Simulation summary

Within PBEsol, LiTaO3 (P4/mbm) is found to have a volume of 11.3 Å³/atom. Measurements on LiTaO3 (R3c) find a volume of 10.57 Å³/atom (293 K, diffraction).
Within PBEsol, the Sc-Nb-Sn compound ScNbSn4 (No. 97) is found to have a volume of 22.8 Å³/atom.